[HSEsol] wurtzite InSb(11-20) surface [P6_3mc], 7.0 Å thick film: electron affinity = 4.13 eV [lab value: InSb (F-43m): electron affinity = 4.59 eV]
[r2SCAN meta-GGA] CuPt-ordered GaP0.5As0.5(11-20) surface, 11.8 Å thick film: surface energy = 0.79 J/m2
[DFT (PBE)] beta-NaFeO2-type MgSiN2, neutral nitrogen vacancy (site 1 of 2), pure-element reservoirs, 32-atom supercell: formation energy = 5.26 eV
[rev-vdW-DF2] L12 FeNi3 [Pm-3m]: magnetic moment = 1.18 μB/atom [lab value: saturation moment per atom = 1.2 μB (Cu3Au type, 0 K, ordered state)]
[DFT-LDA] Al2NP(11-20) surface [R-3m], 9.4 Å thick film: density of states within about 0.2 eV of the Fermi level = 0.141 states/eV per atom
[SevenNet-l3i5+D3(BJ) (machine-learned potential)] ZrHfSSe3 [Pm]: bulk modulus = 38 GPa
[WC] WMoV2O8 [P1]: density of states within about 0.4 eV of the Fermi level = 0.572 states/eV per atom, spin polarisation near the Fermi level = 21.89 %, largest spin moment on one atom = 1.294 μB
[r²SCAN+D3(BJ)] β-BiI, selenium-on-iodine substitution (site 2 of 2), 1 in every 12 substituted (remark: doubtful): substitution energy = 0.96 eV
[r2SCAN meta-GGA] ordered Ba0.75Ca0.25 [P6_3/mmc], neutral carbon interstitial defect, 24-atom simulation cell: largest shift of a host atom = 0.533 Å
[DFT-LDA] 6R-PbI2 [R-3m], two-dimensional structure, 2-layer slab: ionization potential = 6.27 eV
[rev-vdW-DF2] orthorhombic GeSe, two-dimensional structure, 3-layer slab: mean distance to the nearest neighbour = 2.568 Å, height between the outermost atoms = 13.67 Å, mean spacing of the layers = 5.525 Å
[DFT (PBEsol)] CaSO4(110) surface [F-43m], 6.0 Å thick film: surface energy = 0.18 J/m2